First-principles data

1. ZnBeTe2 (Cm, No. 8): HSE06 atomic volume 25.5 Å³ per atom
2. BaOsO3 (Pm-3m), at 4 GPa: PBEsol atomic volume 12.5 Å³ per atom
3. zircon VScO4: MACE-MPA-0 (machine-learned potential) atomic volume 12.3 Å³ per atom [measured: volume = 11.79 Å³/atom (296 K, diffraction)]
4. LiYBr4 (C2/m): r2SCAN+D3(BJ) atomic volume 29.3 Å³ per atom